Computed values

* the reaction O2* → 2 O* on Ir(111) precovered with 1.2 (EtCp) per nm², 1.61 nm² cell: rev-vdW-DF2 (remark: this method missed its lab check on clean surfaces' barriers) reaction barrier measured from the adsorbed reactant 0.27 eV, E$_a$,rev (from separately adsorbed products) 2.45 eV
* one Ta atom on free-standing monolayer h-BN with a six-atom hole (one ring) whose 6 rim atoms each carry one H: r2SCAN+rVV10 (remark: this method missed its lab check; a lower state that displaces an atom of the sheet isn't counted) E$_{bind}$ at the most favourable binding site, free-atom reference, positive when bound 1.66 eV, ΔE at the most stable site vs. bulk Ta 6.64 eV, most favorable site energy, adatom on the perfect sheet as reference -0.86 eV
* amorphous InGaZnO4, O atom (of a hydroxyl; neighbours In at 2.19 Å (which has 6 O), In at 2.21 Å (5 O), In at 2.30 Å (5 O); H at 0.971 Å; 0.97 Å from the defect) at an O vacancy holding two H (charge +2; as one H on metal and a hydroxyl; the missing O was bonded to 2 Ga and 1 Zn; nearest metals Ga at 2.0 Å, Zn at 2.1 Å, Ga at 2.5 Å, Ga at 3.1 Å and In at 3.4 Å): LAK ΔSCF on r2SCAN geometries (remark: a learned potential made the glass; without the cell's charged background, about 0.2 eV higher per unit of positive charge) O 1s BE shift vs. mean O BE of the defect-free film 1.76 eV
* reaction iPr-amd* → CH3CH(CH3)NC(CH2)NCH(CH3)CH3* + H* on Si-terminated NiSi2(111), iPr-amd: N,N'-diisopropylacetamidinate: harmonic transition-state theory on optB88-vdW//rev-vdW-DF2 (remark: the same calculation in rev-vdW-DF2 missed its lab check on barriers) log10(k$_1$/s⁻¹), forward step, T = 200 °C 5.4, log10(k$_1$/s⁻¹), forward step, T = 300 °C 6.7, log10(k$_1$/s⁻¹), forward step, T = 400 °C 7.6, log10 of the reverse rate coefficient in s⁻¹ per surface site at 300 °C, for unit coverages of the reacting species 6.5
* association complex formed by InCl$_3$ and Zn(C$_2$H$_5$)$_2$ in the gas phase before they exchange ligands to yield In(C$_2$H$_5$)Cl$_2$ and Zn(C$_2$H$_5$)Cl, singlet: PW6B95-D3(BJ)//ωB97X-D3(BJ) (remark: not checked against measurements) H$_{rel}$ (298 K, separated reactants as zero) -37.2 kJ mol⁻¹
* a-Ga-Zn-O (cation ratio Ga:Zn = 5:1), nearest metal to an H on metal at interstitial H (charge -1): HSE06 ΔSCF on r2SCAN geometries (remark: not checked against measurements; a learned potential made the glass; some sites include a lasting rearrangement of the glass; most sites probably have a lower form) 1σ of the Ga 2p CLS (N = 7 sites with Ga as that atom) 0.28 eV
* iPrOH adsorbed on bare TiN(100), coverage 0.86 per nm², intact: vdW-DF2 shortest bond length between an O atom of the adsorbate and an Ti atom of the surface 2.34 Å
* amorphous SiO2 between W(110) electrodes with 1.8 more O per nm², O atom (bonded to 1 Si at 1.65 Å and 3 W at 2.17 to 2.25 Å; 1.4 Å outside the electrode's outer plane) in a stack: LAK ΔSCF on r2SCAN geometries (remark: atoms' shifts narrowly missed their lab check; one small model of the interface; the stack has a lower, rebuilt form; the oxide's binding energies are probably too high) O 1s core-level binding energy referenced to E$_F$ and calibrated against one experimental peak 532.27 eV
* Br⁻ formation from gaseous PCl$_2$Br by electron-induced ion-pair dissociation, leaving PCl$_2$⁺: CCSD(T)//ωB97X-D3(BJ) (remark: not checked against measurements) minimum energy thermochemically required for the reaction at 0 K 7.89 eV
* Ca-Ti co-doped wurtzite AlN with 8.33% Ca and 8.33% Ti on the cation sites, (0001) film at +3% biaxial strain, one quasi-random Al40Ca4Ti4N48 cell: r²SCAN (remark: not checked against measurements) open-circuit longitudinal sound velocity along the c axis 9.30 km s⁻¹
* an intermediate of the gas-phase ligand exchange Hf(CH3O)4 + BH3 → HfH(CH3O)3 + BH2OCH3, singlet, with both the old and the new bonds: ωB97M-V//ωB97X-D3(BJ) (remark: not checked against measurements) H$_{rel}$ (298 K, separated reactants as zero) -131.5 kJ mol⁻¹
* gas-phase dissociation Pd(OAc)2⁻ → Pd(OAc)⁻ (rearranged) + OAc: ωB97M-V//ωB97X-D3(BJ) (remark: not checked against measurements) reaction energy for dissociation at 0 K 4.20 eV
* thermal ALD of Ni2Si on Ni-terminated δ-Ni2Si(100) (axes b < a < c) from NiCp(NO), then SiH3N(CH3)2, doses: 10 Pa for 2 s then 100 Pa for 10 s, with 5 s purges: a mean-field microkinetic model on r2SCAN+rVV10//rev-vdW-DF2 (worse than guessing on published processes) (remark: this model missed its lab check; the precursor already loosens a ligand as it lands; the model has no sink for the precursor's carbon, so any that stays limits growth; saturation is unsure, as dense layers rebuild the surface; no growth of Ni2Si, with solid Si3N4 favoured; that may be false, as this functional puts deposition too far uphill; not yet steady) net growth per cycle (GPC) of Ni at 100 °C 0.00 atoms/nm², net growth per cycle (GPC) of Si at 100 °C 0.0074 atoms/nm²
* polar orthorhombic (Pca21) Hf0.5Zr0.5O2 with B on 6.25% of the cation sites and compensating vacancies on 1.56% of the O sites, stress-free, one quasi-random Hf15Zr15B2O63 cell, lowest unconstrained path found for polarization reversal in 32 formula units: r2SCAN+rVV10 V/N$_{cation}$ at the transition state 33.71 Å³, calculated energy band gap (at the transition state) 4.27 eV
* layered hexagonal phase of AlN with a scandium cation fraction of 33.3%, constrained to stay flat, stress-free, one quasi-random Al32Sc16N48 cell: r2SCAN+rVV10 Q$_{Bader}$(Al), mean 2.51 e, Q$_{Bader}$(Sc), mean 1.88 e, Q$_{Bader}$(N), mean -2.30 e
* TiC [No. 225], Zn atom occupying a C lattice site: RPBE on r2SCAN geometries (remark: not checked against measurements) solution energy of Zn relative to bulk Zn and diamond 3.30 eV
* clean m-HfO$_2$($\bar{1}$11), C atom (bonded to 3 H and C; 1.9 Å above the adsorbate-free surface's top heavy atom; one of 2 alike) of intact adsorbed AlEt3, coverage 0.76 per nm²: HSE06 ΔSCF on r2SCAN+rVV10 geometries (remark: its lab check passed, but had no case like this) carbon 1s ionisation energy referred to the adsorbate-free surface's vacuum level after calibration against a single measured line 289.71 eV
* dissociative ionization of gaseous GeCl$_3$(OSiH$_3$) to GeCl$_3$⁺ + SiH$_3$O + 2e⁻ by electron impact: ωB97M-V//ωB97X-D3(BJ) (remark: not checked against measurements) minimum energy thermochemically required for the reaction at 0 K 12.77 eV
* dissociation of an isolated CClBr$_2$ molecule into CClBr and Br⁻ upon capture of a free electron: CCSD(T)//ωB97X-D3(BJ) (remark: not checked against measurements) minimum energy thermochemically required for the reaction at 0 K -1.10 eV
* charge-compensated Gd-doped tetragonal HfO$_2$ (P42/nmc) with Gd on 12.5% of cation sites and vacancies on 3.12% of O sites, stress-free, one quasi-random Hf28Gd4O62 cell: LDA (remark: not checked against measurements; the tetragonal cell is distorted, and is tetragonal only on average; the cell is held, and may deform if free) tr(ε$_∞$)/3 5.08
* VSi2 [P6222], (10-12) surface, outer planes as cut: VSi/V/VSi/Si at depths of 0.0/0.4/0.8/1.2 Å: optB88-vdW//rev-vdW-DF2 (remark: not checked against measurements) WF 4.26 eV; vs experiment: VSi2 (P6422): work function 4.63 eV (photoemission in ultrahigh vacuum)
* HCl adsorbed on hydroxylated hexagonal La$_2$O$_3$(0001) with 10.0 OH per nm², coverage 0.83 per nm², intact: RPA+rSE@PBEsol//r2SCAN+rVV10 (remark: not checked against measurements; probably bound too strongly, as single excitations are large; one of several forms of this termination; the surface is metastable, as it has a lower form; at best metastable, as a reacted form is lower in r2SCAN+rVV10) adsorption energy, negative when adsorption is favourable -0.19 eV
* hydrolysis in liquid water of the Si–C linkage of a Si(OSiH$_3$)$_3$-CH$_3$ cluster representing a low-dielectric-constant organosilicate, 3 further explicit waters, in pure water, associative path: ωB97M-V/SMD//B3LYP-D4 (remark: this method missed its lab check; the change with temperature is unreliable) Gibbs free energy of activation ΔG‡ at 80 °C for the greatest climb from the reactants or any previously reached minimum 217.7 kJ mol⁻¹, log10 of the reaction rate per bond in 1/s from the Eyring equation for pure water at 80 °C -19.3, Gibbs free energy of activation ΔG‡ at 160 °C for the greatest climb from the reactants or any previously reached minimum 233.9 kJ mol⁻¹, log10 of the reaction rate per bond in 1/s from the Eyring equation for pure water at 160 °C -15.3
* the reaction MoOI2* → MoOI* + I* on Mo(110) precovered with 10.7 O per nm², 1.12 nm² cell: optB88-vdW//rev-vdW-DF2 (remark: the same calculation in rev-vdW-DF2 missed its lab check on clean surfaces' barriers; the layer rearranges into a higher form than its reference, and a lower one may exist; the layer has a lower arrangement that the search missed; the barrier may be too high, as the path starts above the reactants' lowest state; no saddle, and the path may rise further) highest energy on the proposed pathway, referenced to products adsorbed on separate slabs 2.35 eV